As measured, BaNiF4 (Cmc21) has a volume of 14.59 Å³/atom (296 K, diffraction). According to r²SCANh, orthorhombic barium nickel fluoride (Cmc21) has a volume of 14.4 Å³ per atom.
Experiment gives ScPt (Pm-3m) a volume of 17.48 Å³/atom (diffraction). According to PET-OMATPES (a learned potential that was trained on r²SCAN), at its own relaxed structure and not DFT's, B2 ScPt (Pm-3m) has a volume of 17.8 Å³ per atom.
According to rev-vdW-DF2, cubic boron antimonide (F-43m) has a volume of 18.2 Å³ per atom.
Experimentally, Bi4Si3O12 (I-43d) has a volume of 14.38 Å³/atom (diffraction). According to optB88-vdW, eulytite (bismuth orthosilicate) has a volume of 14.6 Å³ per atom.
In the lab, WB (I41/amd) shows a volume of 10.27 Å³/atom (diffraction). At the r²SCAN0 level, MoB-type tungsten monoboride shows a volume of 10.2 Å³ per atom.
When InTaO4 (P2/c) is measured, the volume is 11.98 Å³/atom (diffraction). At the revPBE level, wolframite-type indium tantalate shows a volume of 12.7 Å³ per atom.
At the rev-vdW-DF2 level, Sr2CdGe2OS6 (P-421m) shows a volume of 24.1 Å³ per atom.
According to PET-OMat (a learned potential that was trained on PBE), at its own relaxed structure and not DFT's, 1T-zirconium disulfide has a volume of 25.4 Å³ per atom.